formula & symmetry & experiment & method & V/N [Å³ per atom] \\
\hline
lithium calcium aluminium fluoride & P$\bar{3}$1c, #163 & volume = 11.63 Å³/atom (diffraction) & r2SCAN & 12 \\